TiCrC2 (space group R-3m)
functional: LDA
remark: doubtful: it includes the strain energy of another functional's geometry
formation energy: -0.45 eV/atom

CoNiGeSi(010) slab (space group Pmn21), thickness t = 15.8 Å
functional: GGA-PBEsol
surface energy: 2.43 J/m2

HCrO2 (space group Pm)
functional: PBE+U
computed widest gap near the Fermi level: 3.268 eV
computed gap between filled and empty levels: 3.268 eV
lab value: HCrO2 (phase not stated): optical gap 3.0 eV (n-type inner layer of passive film on Cr, pH 8.5 buffer, photocurrent spectroscopy)

WMo2S3Se3 (space group Cm), Sb substituting for Se (next to 3 Mo), 1 in 9
functional: WC
remark: doubtful: it includes the strain energy of another functional's geometry
substitution energy: 1.94 eV

Mg2CdZn3S6 (space group P3m1), neutral Mg(Zn) center (site 1 of 3), 36-site supercell, all Δμ = 0 relative to the elemental phases
functional: SCAN
remark: doubtful: it includes the strain energy of another functional's geometry
formation energy: -1.41 eV

LiGaGe (space group P63mc)
functional: GGA-PBEsol
remark: doubtful
density of states within about 0.2 eV of the Fermi level: 0.082 states/eV per atom

CdCl2, Br(Cl) center in a sheet, 1 out of 24
functional: GGA-PBEsol
ionization energy: 7.84 eV

ordered Mg2Si0.5Ge0.5 (space group R-3m), neutral Ge(Mg) center (next to 3 Ge and 1 Si), 24-atom supercell under +1.6% (0001) biaxial strain ({111} of the parent cubic lattice)
functional: HSE06
remark: doubtful: the step to a band edge, which was taken from another method's bands, may not hold here
computed gap between filled and empty levels: 0.000 eV

AuCuIn8 (space group C222)
functional: GGA-PBEsol
lattice constant a: 6.192 Å
lattice constant b: 11.93 Å
lattice constant c: 6.295 Å
density: 8.420 g/cm³
mean distance to the nearest neighbour: 2.733 Å
shortest distance between two atoms: 2.714 Å

Fe2NiSi (space group F-43m)
functional: GGA-PBEsol
net magnetic moment: 1.12 μB/atom
lab value: saturation moment per atom 1.025 μB (inverse Heusler, Hg2CuTi type, SQUID magnetometry)

thortveitite-type In2Si2O7(110) slab, thickness t = 10.4 Å
functional: LDA
remark: doubtful: it includes the strain energy of another functional's geometry
surface energy: 1.27 J/m2

Cd4Se3S (space group Cm)
functional: SCAN
volume: 27.7 Å³/atom

WO3 (space group P-421m), neutral Li(i) center, supercell of 32 atoms, under tungsten-rich conditions
functional: revPBE
remark: doubtful: it includes the strain energy of another functional's geometry
formation energy: -2.10 eV

GeSi5 (space group Imm2), (010) surface, 11.6 Å film, hydrogen-capped
functional: r²SCAN
ionization energy: 4.71 eV

Y3C2Br(11-20) slab (space group P-3m1), thickness t = 3.6 Å
functional: LDA
work function: 2.47 eV

HfPdSi (space group Pnma)
functional: GGA-PBE
lattice constant a: 6.605 Å
lattice constant b: 3.883 Å
lattice constant c: 7.607 Å
lab value: a = 6.57, b = 3.874, c = 7.565 Å (diffraction, on the paper's own axes)